Experimentally, unstrained TiAl2 (Cmmm) has a volume of 16.09 Å³/atom (diffraction). According to r²SCAN, r-TiAl2 (-2.4% biaxial strain parallel to (100)) has a volume of 15.2 Å³ per atom.

According to rev-vdW-DF2, WV3S4Se2Te2 (P3m1) (at the lattice parameters of WMo3S4Se2Te2) has a magnetic moment of 0.21 μB per atom.

At the HSE level, PtPdCo3 (Imm2) shows a magnetic moment of 1.26 μB per atom.

According to GGA-PBEsol, CaPbCu4O6 (P21/m) (remark: doubtful: the gap is so narrow that the bands may be crossed or inverted) has a calculated smallest direct gap of 0.039 eV.

According to PET-OMat-S (machine-learned potential), Pb3S2Te (C2/c) has a volume of 29.8 Å³ per atom.

At the optPBE-vdW level, C15 LaNi2 shows a density of states within about 0.2 eV of the Fermi level of 0.611 states/eV per atom, a shear modulus (Hill average) of 27.17 GPa, a Young's modulus (Hill average) of 74.64 GPa, an elastic constant C11 of 128.5 GPa, an elastic constant C12 of 83.37 GPa and an elastic constant C44 of 30.77 GPa.

According to evGW@r2SCAN, SrCu2SiSe4 (I222) has an onset of strong absorption (10 per μm) of 3.095 eV, a reflectance at 589 nm of 21.81 %, a refractive index at 589 nm of 2.752, an extinction coefficient at 589 nm of 0.032, a refractive index at 193 nm of 2.522 and an extinction coefficient at 193 nm of 1.766.

According to r²SCAN, SrTa2O6 (P4/mmm) (+1% biaxial strain parallel to (001)) has a median energy of the optical transitions of 6.961 eV, an energy relative to the unstrained cell of 3.629 meV/atom and a mean in-plane stress, positive in tension of 4.444 GPa.

According to B3LYP, CdI2-type SiS2 (P-3m1) (remark: doubtful: it includes the strain energy of another functional's geometry) has an energy relative to the C2/m structure of -153.9 meV/atom.

At the r2SCAN+D3(BJ) level, CSe2 (P42/mnm) (under 4.5 GPa pressure) (remark: doubtful) shows a hole mass (harmonic mean over directions) of 0.477 m_e.

According to MACE-MPA-0 (machine-learned potential), InPtSi (Pnma) has a formation energy of -0.30 eV per atom.

According to r²SCAN, Ga6AlAsSb6 (R3m) (under 1 GPa pressure) has a density of states within about 0.4 eV of the Fermi level of 0.044 states/eV per atom.

At the GGA-PBEsol level, a two-dimensional structure of ordered GeS1.5Te0.5 (strained +1.6% along both in-plane axes) shows a density of states within about 0.2 eV of the Fermi level of 0.255 states/eV per atom and a mean in-plane stress, positive in tension of 1.575 N/m.

At the HSEsol level, Zr3CuN (Cmcm) shows a density of states within about 0.2 eV of the Fermi level of 0.494 states/eV per atom.

At the PET-MAD-S 1.6 (machine-learned potential) level, ordered ScTe0.75Se0.25 (Cmmm) (uniaxially strained by +2.4% along [100]) shows an energy relative to the unstrained cell of 2.961 meV/atom and a uniaxial stress, positive in tension of 1.675 GPa.

In the lab, unstrained PdSn4 (Ccce) shows a volume of 23.55 Å³/atom (diffraction). At the GGA-PBEsol level, PdSn4 (Ccce) (uniaxially strained by +2% along [100]) shows a volume of 23.7 Å³ per atom.

At the WC level, Ca3Y (Cmmm) (under 8 GPa pressure) shows a calculated band gap of 0.00 eV.

At the BEEF-vdW level, Mn5Fe6Si (Immm) (remark: doubtful: it includes the strain energy of another functional's geometry) shows a formation energy of 0.00 eV per atom.

At the BEEF-vdW level, L12 Pd3Sn shows a longitudinal speed of sound in a polycrystal of 4.344 km/s, a transverse speed of sound in a polycrystal of 2.211 km/s and an elastic Debye temperature of 287.5 K.

According to r²SCAN, cubic perovskite SrTiO3 (remark: doubtful) has a hole mass (harmonic mean over directions) of 1.151 m_e.

According to HSE, Cu3Ge (Pm-3m) (shear strain of +2.25% between the [001] and [110] directions) has a density of states within about 0.2 eV of the Fermi level of 0.232 states/eV per atom and a mean Fermi velocity of 13.03 10⁵ m/s.

According to HSE, Ni2MnFe (Pmm2) has a density of states within about 0.4 eV of the Fermi level of 0.378 states/eV per atom, a spin polarisation near the Fermi level of -39.98 % and a largest spin moment on one atom of 3.756 μB.

According to r²SCAN, Ga4AlAs2Sb3 (Imm2) has an electron effective mass of 0.04 electron masses.

At the PET-OMat-S (machine-learned potential) level, BaAg2PbSi (I4mm) (remark: without LO-TO splitting) shows a highest zone-center phonon of 213 cm⁻¹.